Computed values

KIn2GaI4 (space group P2/m) | DFT-PBEsol | atomic volume: 38.9 Å³/atom
rhombohedral sulphur, under 1.5 GPa | r2SCAN+D3(BJ) | calculated energy gap: 2.08 eV; vs experiment: S (native sulfur, Fddd) at ambient pressure: band gap 2.6 eV (approximate)
HfCr3N2 (space group P4mm) | optB86b-vdW (remark: doubtful) | net magnetization: 0.43 Bohr magnetons per atom
Fe4SnC2Se (space group P-6m2) | SevenNet-0 (machine-learned potential) | heat of formation: 0.07 eV atom⁻¹
Mg4Sn4TeSSe6 (space group Cm) | MACE-MPA-0 (machine-learned potential) (remark: without LO-TO splitting) | highest Γ-point phonon frequency: 312 1/cm
Mn2Ti3GaS8 (space group R-3m) | PBEsol+DMFT (remark: not the ground state) | calculated energy gap: 0.00 eV
Pd2CuIn (space group P4/mmm), +2% biaxial strain in the (110) plane, other dimensions held | TM | density of states within about 0.2 eV of the Fermi energy: 0.232 states/eV per atom
ordered PbMg0.5Zn0.5Te2 (space group Pmmm) | DFT-HSE06 | density of states within about 0.2 eV of the Fermi energy: 0.142 states/eV per atom
Zn4O3S (space group I-42m) | DFT-PBEsol | B_0: 123 GPa
ordered Cd0.75Zn0.25S0.25Se0.75 (space group P3m1), -0.75% axial strain in the [1-100] direction | DFT-HSE06 | calculated smallest direct gap: 1.542 eV | strain energy: 0.289 meV per atom | uniaxial stress σ (positive in tension): -0.357 GPa
KScIn2Br6 (space group R3), under 3 GPa | OFR2 | calculated smallest direct gap: 2.651 eV
Sb2O3 (space group Pccn), -1.5% uniaxial strain along [001] | HSE06@PBE | calculated smallest direct gap: 2.784 eV; vs experiment: unstrained Sb2O3 (Pccn): band gap 3.32 eV (powder, UV-Vis diffuse reflectance)
SiC (space group P3m1) | MACE-MPA-0 (machine-learned potential) | heat of formation: -0.28 eV atom⁻¹; vs experiment: SiC (phase not stated): formation enthalpy -15 kcal/mol (298 K)
CoIr2Al4 (space group C2/m) | DFT-r2SCAN | density of states within about 0.2 eV of the Fermi energy: 0.504 states/eV per atom
ZnSe (zinc(II) selenide) (space group I4/m) | PET-OMAD-S (machine-learned potential) | atomic volume: 26.7 Å³/atom; vs experiment: ZnSe (F-43m): volume 22.55 Å³/atom (diffraction)
ordered CsHgBrI1.5Cl0.5 (space group Pm) | DFT-HSE06 (remark: doubtful: it relaxed to a cell whose proportions differ from the given one's by over 8%) | effective mass of electrons: 0.54 m_0
Cu2CaSiSSe3 (space group Cm) | DFT (LDA) (remark: doubtful: it includes the strain energy of another functional's geometry) | heat of formation: -0.74 eV atom⁻¹
YLuSb (space group P4/nmm) | PET-MAD-S 1.6 (machine-learned potential) | B_0: 59 GPa
Sr3Cr2S8 (space group R-3m) | HLE17 | net magnetization: 0.15 Bohr magnetons per atom
ordered PbCd0.5Zn0.5Se2 (space group P3m1) | optPBE-vdW (remark: doubtful) | effective mass of electrons: 0.58 m_0
full-Heusler DyPd2Pb | DFT-PBEsol | heat of formation: -0.66 eV atom⁻¹
C14H14Cl2HgN2O (space group P-1) | HSE06+D3 | calculated energy gap: 2.91 eV
NbTe (niobium monotelluride) (space group P63/mmc), (11-20) in-plane biaxial strain of +2% | WC | atomic volume: 23.3 Å³/atom
FeNi2Ga (space group P4/mmm), at 7.5 GPa | DFT-HSE06 | density of states within about 0.2 eV of the Fermi energy: 0.224 states/eV per atom | degree of spin polarisation around E_F: 10.75 % | maximum atom-resolved spin moment: 3.163 Bohr magnetons